| Crystal | Symmetry | experiment | Theory | Result |
|---|---|---|---|---|
| Cu2Ba3O4Cl2 | No. 51 | volume 18.88 Å³/atom (diffraction) | DFT-r2SCAN | volume 19.0 Å³ per atom |
| intermetallic ZrCu2Zn | No. 194 | - | DFT-r2SCAN | mean Bader charge (Zr) 1.58 e; mean Bader charge (Cu) -0.74 e; mean Bader charge (Zn) -0.11 e |